Calculated properties

Compound	Symmetry	Functional	Remark	Result	expt.
LuMn2Si2	I4/mmm	r2SCAN meta-GGA	-	largest atom-resolved magnetic moment 2.34 Bohr magnetons; saturation magnetization 0.00 T; absolute spin polarisation at the Fermi level 0.0 %; energy of the lowest non-ferromagnetic order relative to the ferromagnetic state -32 meV per magnetic atom	-
HfCoSn	P-62m	r2SCAN meta-GGA	-	largest atom-resolved magnetic moment 1.24 Bohr magnetons; saturation magnetization 0.00 T; absolute spin polarisation at the Fermi level 0.0 %; energy of the lowest non-ferromagnetic order relative to the ferromagnetic state -73 meV per magnetic atom	-
KEuO2	R-3m	r2SCAN meta-GGA	the magnetic order is undecided	largest atom-resolved magnetic moment 6.00 Bohr magnetons; saturation magnetization 1.04 T; energy of the lowest non-ferromagnetic order relative to the ferromagnetic state 0.0 meV per magnetic atom	-
TiCoGa5	P4/nmm	r2SCAN meta-GGA	the magnetic order is undecided	largest atom-resolved magnetic moment 0.35 Bohr magnetons; saturation magnetization 0.00 T; absolute spin polarisation at the Fermi level 0.0 %; energy of the lowest non-ferromagnetic order relative to the ferromagnetic state -1 meV per magnetic atom	-
MgReF6	R-3	r2SCAN meta-GGA	the magnetic order is undecided	largest atom-resolved magnetic moment 1.49 Bohr magnetons; saturation magnetization 0.33 T; energy of the lowest non-ferromagnetic order relative to the ferromagnetic state 0.0 meV per magnetic atom	-
ScZr	P4/mmm	r2SCAN meta-GGA	-	largest atom-resolved magnetic moment 0.24 Bohr magnetons; saturation magnetization 0.00 T; absolute spin polarisation at the Fermi level 0.0 %; energy of the lowest non-ferromagnetic order relative to the ferromagnetic state -9 meV per magnetic atom	-
tetragonal MnCuAs	-	r2SCAN meta-GGA	-	largest atom-resolved magnetic moment 3.97 Bohr magnetons; saturation magnetization 0.00 T; absolute spin polarisation at the Fermi level 0.0 %; energy of the lowest non-ferromagnetic order relative to the ferromagnetic state -155 meV per magnetic atom	MnCuAs (tetragonal Cu2Sb type, P4/nmm): ordered moment = 3.6 μB (film, for Mn, 300 K, neutron diffraction)
MnCu3Be4	Im-3m	r2SCAN meta-GGA	-	largest atom-resolved magnetic moment 2.92 Bohr magnetons; saturation magnetization 0.00 T; absolute spin polarisation at the Fermi level 0.0 %; energy of the lowest non-ferromagnetic order relative to the ferromagnetic state -97 meV per magnetic atom	-
Ca5Pd2Ge	I4/mcm	r2SCAN meta-GGA	the magnetic order is undecided	largest atom-resolved magnetic moment 0.05 Bohr magnetons; saturation magnetization 0.03 T; absolute spin polarisation at the Fermi level 22 %	-
Gd3O4Cl	R-3m	r2SCAN meta-GGA	the magnetic order is undecided	largest atom-resolved magnetic moment 6.88 Bohr magnetons; saturation magnetization 0.62 T; energy of the lowest non-ferromagnetic order relative to the ferromagnetic state -2.6 meV per magnetic atom	-
La3Co4Ge2Si2	Immm	r2SCAN meta-GGA	-	largest atom-resolved magnetic moment 1.46 Bohr magnetons; saturation magnetization 0.03 T; absolute spin polarisation at the Fermi level 12 %	-
Rh4B	Pm-3m	DFT (PBE)	-	largest atom-resolved magnetic moment 0.26 Bohr magnetons; saturation magnetization 0.17 T; absolute spin polarisation at the Fermi level 2 %; energy of the lowest non-ferromagnetic order relative to the ferromagnetic state 1 meV per magnetic atom	-
LaGd2Al4	Immm	r2SCAN meta-GGA	-	largest atom-resolved magnetic moment 7.36 Bohr magnetons; saturation magnetization 1.03 T; absolute spin polarisation at the Fermi level 2 %; energy of the lowest non-ferromagnetic order relative to the ferromagnetic state 9 meV per magnetic atom	-
GdIBrCl	P-1	r2SCAN+D4	-	largest atom-resolved magnetic moment 6.95 Bohr magnetons; saturation magnetization 0.00 T; energy of the lowest non-ferromagnetic order relative to the ferromagnetic state -2 meV per magnetic atom	-
Rh3TiTe6	C2/m	r2SCAN+rVV10	the magnetic order is undecided	largest atom-resolved magnetic moment 0.88 Bohr magnetons; saturation magnetization 0.07 T; absolute spin polarisation at the Fermi level 53 %; energy of the lowest non-ferromagnetic order relative to the ferromagnetic state 1 meV per magnetic atom	-
CaFeO3	Imma	r2SCAN meta-GGA	the magnetic order is undecided	largest atom-resolved magnetic moment 3.13 Bohr magnetons; saturation magnetization 0.85 T; absolute spin polarisation at the Fermi level 2 %; energy of the lowest non-ferromagnetic order relative to the ferromagnetic state 3 meV per magnetic atom	CaFeO3 (Pnma): ordered moment = 3.5 μB (for Fe, the larger of two Fe moments, in a spiral model, at 15 K, by neutron diffraction, on a powder)